In the lab, Rb2Se (Fm-3m) at ambient pressure shows a volume of 42.97 Å³/atom (diffraction).
Q: What does PET-OMAD-S (machine-learned potential) give for antifluorite rubidium selenide (at 1 GPa)?
A: The cell volume per atom is 39.6 Å3/atom.

Q: What does GGA-PBE give for Ti6NbN7 (R-3m) (at 3 GPa)?
A: The cell volume per atom is 9.7 Å3/atom.

Task: estimate the GGA-PBE result for ordered Al₀.₅Ga₀.₅N (P3m1).
Answer: cell volume per atom 11.2 Å3/atom

Task: estimate the GGA-PBEsol result for Ti₂SnO₆ (C2).
Answer: cell volume per atom 18.8 Å3/atom

Task: estimate the PET-OMat-S (machine-learned potential) result for InYN₂ (Pm).
Answer: cell volume per atom 13.9 Å3/atom

Task: estimate the GGA-PBEsol result for SnInNi₂ (P4mm) (at 4 GPa).
Answer: cell volume per atom 15.5 Å3/atom

In the lab, SnSe (Fm-3m) shows a volume of 27.27 Å³/atom (diffraction).
Task: estimate the r²SCAN+rVV10 result for tin(II) selenide (F-43m).
Answer: cell volume per atom 37.3 Å3/atom

Q: What does GGA-PBE give for ordered KTa₀.₅Nb₀.₅O₃ (P4mm)?
A: The cell volume per atom is 13.2 Å3/atom.

Q: What does PET-OMat-S (machine-learned potential) give for HgNi₄Fe₃ (Pmmm) (+1.6% biaxial strain in the (001) plane)?
A: The cell volume per atom is 12.5 Å3/atom.

Q: What does GGA-PBEsol give for Zn2STe (R3m) (+0.8% biaxial strain in the (0001) plane)?
A: The cell volume per atom is 23.7 Å3/atom.

Task: estimate the PET-OMAD-S (machine-learned potential) result for Sn2Si3Ge5 (R3m) (-0.75% uniaxial strain along [0001]).
Answer: cell volume per atom 23.9 Å3/atom

Q: What does PET-OMat-S+D3(BJ) (machine-learned potential) give for ordered Sn₀.₁₂₅Si₀.₈₇₅C (Cm) (at 9 GPa)?
A: The cell volume per atom is 10.5 Å3/atom.

Task: estimate the GGA-PBEsol result for CSi₂ (P-3m1).
Answer: cell volume per atom 12.8 Å3/atom

Task: estimate the GGA-PBEsol result for In₄O₄TeSe (Cmmm).
Answer: cell volume per atom 16.7 Å3/atom

Experimentally, unstrained K2Se (Fm-3m) has a volume of 37.69 Å³/atom (diffraction).
Task: estimate the SevenNet-0 (machine-learned potential) result for antifluorite potassium selenide (+1.5% biaxial strain in the (001) plane).
Answer: cell volume per atom 39.6 Å3/atom

In experiments on Cd (P63/mmc) at ambient pressure, the volume is 21.59 Å³/atom (diffraction).
Task: estimate the PET-MAD-S 1.6 (machine-learned potential) result for hcp Cd (P63/mmc) (at 2 GPa).
Answer: cell volume per atom 21.0 Å3/atom

Q: What does MACE-MPA-0 (machine-learned potential) give for BeAl (R-3m)?
A: The cell volume per atom is 12.7 Å3/atom.

Q: What does PBE+D3(BJ) give for InGaSSe (R3m) (+1.6% biaxial strain in the (0001) plane)?
A: The cell volume per atom is 25.8 Å3/atom.

Q: What does r²SCAN give for CoAg2Cu2 (R3m)?
A: The cell volume per atom is 13.9 Å3/atom.

Measurements on BN (F-43m) find a volume of 5.91 Å³/atom (diffraction).
Q: What does GFN1-xTB (tight binding) give for BN (P-6m2)?
A: The cell volume per atom is 9.2 Å3/atom.

Q: What does GGA-PBEsol give for TiCa₂GeN₄ (I-4)?
A: The cell volume per atom is 13.7 Å3/atom.

Q: What does GGA-PBE give for Cr₁₇Tb₂B₂ (C2/m)?
A: The cell volume per atom is 13.1 Å3/atom.

Task: estimate the PBE+U result for Tb3Eu2CuBi3 (P63/mcm).
Answer: cell volume per atom 29.5 Å3/atom

Q: What does GGA-PBEsol give for Bi₆AlGa₅ (P3m1)?
A: The cell volume per atom is 31.7 Å3/atom.